Computed values

Cu6AlGe (P-6m2) by DFT-LDA → formation energy -0.10 eV/atom
K2RbScI6 (R3), in the K2RbYI6 lattice by HSE06 hybrid DFT → calculated smallest direct gap 3.927 eV
Ge3Si6C (Cm), -1.5% [001] uniaxial strain by HSE06 hybrid DFT → calculated band gap 0.58 eV
WMoN (C2/m) by DFT (PBEsol) → volume 11.8 Å³/atom
ScSbSe (P4/nmm) by rSCAN → formation energy -1.24 eV/atom
Na2ThAs2 (P-3m1) by PBEsol+D4+SOC → calculated smallest direct gap 1.421 eV
Ti3WN2 (Imma) by HSE06 hybrid DFT (remark: without LO-TO splitting) → highest zone-center phonon frequency 695 cm-1
CaZr2Ir2 (I4/mmm), ε_biax = +3% in the (001) plane, all other strains zero by mBEEF → density of states within about 0.2 eV of the Fermi level 0.757 states/eV per atom, energy relative to the unstrained cell 32.35 meV/atom, mean in-plane stress, positive in tension 7.309 GPa
MgTiPtCu (F-43m) by HSE12s → density of states within about 0.2 eV of the Fermi level 0.614 states/eV per atom, mean Fermi velocity 4.106 10⁵ m/s
SrCaIr2Fe2Si4 (C222), in the SrCaIr2Fe2Ge4 lattice by DFT (PBEsol) (remark: without LO-TO splitting) → highest zone-center phonon frequency 433 cm-1
PdNb2S4Se2 (C2/m) by r²SCAN+D3(BJ) → density of states within about 0.4 eV of the Fermi level 0.157 states/eV per atom
lithium orthotantalate (Li3TaO4) (I-42m), in the Li3VO4 lattice by AM05 → lowest optical phonon at the zone centre (negative if imaginary) 244.9 cm⁻¹
BaAu3Ag2 (P6/mmm) by WC → density of states within about 0.2 eV of the Fermi level 0.507 states/eV per atom
BCl (P4_2/nmc), pressure: 2 GPa by DFT-LDA (remark: without LO-TO splitting) → highest zone-center phonon frequency 1396 cm-1; vs observed: BCl (P42/nmc) at ambient pressure: highest zone-centre phonon = 1302 cm⁻¹ (Raman and infrared spectroscopy)
CuAuAl2O4 (P-6m2), 1/1 SL by DFT (PBEsol) → transverse speed of sound in a polycrystal 3.242 km/s, elastic Debye temperature 493.2 K
BaGaAlSe4 (P4/nbm) by DD-r²SCANH → calculated band gap 3.53 eV
MgZnS2 (Cm) by r2SCAN meta-GGA → lattice constant a 12.96 Å, lattice constant b 3.900 Å, lattice constant c 6.781 Å, density 3.027 g/cm³, mean distance to the nearest neighbour 2.365 Å, β of the conventional cell 99.90 °
In4O4I3Br (Cm) by SevenNet-0+D3(BJ) (machine-learned potential) → lowest optical phonon at the zone centre (negative if imaginary) -43.34 cm⁻¹
LiBa2AgBr6 (R3) by optB88-vdW → calculated band gap 2.96 eV
Mg2NbN3 (C2/m) by HSE06 hybrid DFT → calculated band gap 1.78 eV
cubic BAs (F-43m), at 6 GPa by DFT (PBEsol) → mean electronic relative permittivity 9.722, long-wavelength refractive index (mean over directions) 3.118, birefringence (extraordinary less ordinary index) 0.000; vs observed: BAs (zincblende, F-43m) at ambient pressure: refractive index = 3.04 (at 908 nm)
Sc2InN3 (Immm) by r2SCAN meta-GGA → formation energy -1.43 eV/atom
In2TeN (P4/mmm) by r2SCAN meta-GGA → volume 22.3 Å³/atom
ZrSe (P4/nmm), in the ZrS lattice by DFT (PBEsol) → lowest optical phonon at the zone centre (negative if imaginary) -53.78 cm⁻¹
LiSrIrH6 (F-43m) by DFT-LDA → formation energy -0.78 eV/atom
K2WO4 (I-42m) by rMGGAC → calculated smallest direct gap 5.467 eV
Sr2Mn2OSe2F2 (I4/mmm) by HSE06 hybrid DFT → calculated band gap 2.75 eV
BeCd2ZnS4 (R3m) by PET-OMAD-S+D3(BJ) (machine-learned potential) → elastic constant C44 19.14 GPa, Poisson's ratio (Hill average) 0.354, longitudinal speed of sound in a polycrystal 4.827 km/s, transverse speed of sound in a polycrystal 2.294 km/s, elastic Debye temperature 283.3 K
NiIn2 (I4/mcm) by PET-OMat-S (machine-learned potential) → elastic constant C44 21.45 GPa, Poisson's ratio (Hill average) 0.335, longitudinal speed of sound in a polycrystal 3.192 km/s, transverse speed of sound in a polycrystal 1.590 km/s, elastic Debye temperature 198.9 K
calcium oxide (CaO) (P6_3/mmc), under biaxial strain of -0.75% in the (0001) plane by PET-MAD-S 1.6 (machine-learned potential) → energy relative to the unstrained cell 1.288 meV/atom, mean in-plane stress, positive in tension -2.018 GPa
BaSrAl4O8 (P1) by r2SCAN meta-GGA → bulk modulus 85 GPa
MgCd3Te4 (Pmm2) by HSE06 hybrid DFT → longest distance from Te to its first shell of neighbours 2.844 Å